{"compound": "HfTiSe2Te2", "space_group": "P3m1", "system": "neutral Te-on-Se antisite defect (Te_Se) (next to 3 Ti), 24 atoms per supercell", "method": "PBE+D3(BJ)", "average DOS within approximately ±0.4 eV of the Fermi level [states/eV per atom]": 0.352}
{"compound": "orthorhombic thallium iodide", "system": "2D sheet, 3L", "method": "rev-vdW-DF2", "average nearest-neighbor distance [angstrom]": 3.315, "thickness between the outermost atoms [angstrom]": 16.55, "mean interlayer spacing ⟨d⟩ [angstrom]": 6.471}
{"compound": "ordered Sc0.8In0.2N", "space_group": "Immm", "method": "PBE", "me* [m0]": 0.31}
{"compound": "Ta2CSe", "space_group": "Imm2", "method": "PET-OMat-S (machine-learned potential)", "G_VRH [GPa]": 125.9, "E_VRH [GPa]": 313.8, "Hill-averaged Poisson ratio": 0.246, "vL (polycrystal) [km/s]": 5.399, "transverse acoustic velocity vT in polycrystalline form [km/s]": 3.132, "Debye temperature from elastic constants [K]": 422.9}
{"compound": "MgCd2ZnTe2S2", "space_group": "P1", "method": "PET-OMat-S (machine-learned potential)", "bulk modulus B [GPa]": 45}
{"compound": "B3 magnesium selenide (110)", "system": "8.4 Å thick film", "method": "PBEsol", "surface energy per unit area [J m⁻²]": 0.50}
{"compound": "Mg4SSeTe2", "space_group": "Pm", "method": "PBE", "length of lattice vector a [angstrom]": 7.546, "b-axis length [angstrom]": 4.355, "unit-cell parameter c [angstrom]": 7.583}
{"compound": "MgZnO2", "space_group": "Pmmm", "method": "PBEsol", "me* [m0]": 0.27}
{"compound": "FeNi", "space_group": "P-6m2", "system": "(11-20) surface, 8.8 Å film", "method": "PBE", "magnetization M [μ_B/atom]": 1.73}
{"compound": "WTiSe2Te2", "space_group": "P-6m2", "system": "I on the Te site (I_Te), 1 in every 8 substituted", "method": "rev-vdW-DF2", "length of lattice vector a [angstrom]": 3.503, "unit-cell parameter c [angstrom]": 13.22, "average distance from the dopant site to its 3 nearest neighbors [angstrom]": 2.750, "change in average atomic volume [%]": -0.124}
{"compound": "Mg5ZnO6 (10-10)", "space_group": "P31m", "system": "9.9 Å thick film", "method": "PBE", "electron affinity [eV]": 2.82}
{"compound": "lanthanum niobate (001)", "space_group": "I41/a", "system": "5.7 Å thick film", "method": "PBE0@PBE", "theoretical minimum direct band gap [eV]": 6.959, "observed": "bulk LaNbO4 (monoclinic fergusonite, C2/c): band gap 4.35 eV (powder, UV-vis diffuse reflectance)"}
{"compound": "gallium arsenide", "space_group": "Cmc21", "method": "LDA", "length of lattice vector a [angstrom]": 3.971, "b-axis length [angstrom]": 6.871, "unit-cell parameter c [angstrom]": 6.543, "mass density [g/cm³]": 5.381, "average nearest-neighbor distance [angstrom]": 2.435, "Ga–neighbour distance averaged over the 4 closest atoms [angstrom]": 2.438, "observed": "GaAs (cubic, F-43m): density 5.32 g/cm³ (298 K)"}
{"compound": "SnSi5C6", "space_group": "P3m1", "method": "PBE", "G_VRH [GPa]": 161.1, "E_VRH [GPa]": 377.2, "C11 [GPa]": 423.3, "C12 [GPa]": 93.89}
{"compound": "SnGe3O8", "space_group": "Cmmm", "method": "PBE", "theoretical widest gap in the density of states around EF [eV]": 0.840, "theoretical occupied-unoccupied gap [eV]": 0.840}
{"compound": "K3TaNb2O9", "space_group": "Cm", "method": "PBE", "theoretical widest gap in the density of states around EF [eV]": 2.176, "theoretical occupied-unoccupied gap [eV]": 2.176}